Crystal & Space group & Case & measured & Method & Result \\
\hline
I & Fmmm & external pressure of 2 GPa & I (Cmce) at ambient pressure: volume = 41.15 Å³/atom (100 K, diffraction) & PBE+D3(BJ) & V/N 37 A^3/atom \\
Cd$_4$NiO$_5$ & R-3m & - & - & PBE+U & V/N 13 A^3/atom \\
Mg$_2$AsCl & P3m1 & - & - & PBE+D3(BJ) & computed band gap 1.4 eV \\
ordered Si$_{0.5}$Sn$_{0.5}$ & Fm-3m & - & - & PET-OMAD-S (machine-learned potential) & relative energy vs. the Cm polymorph 3.43 meV/atom \\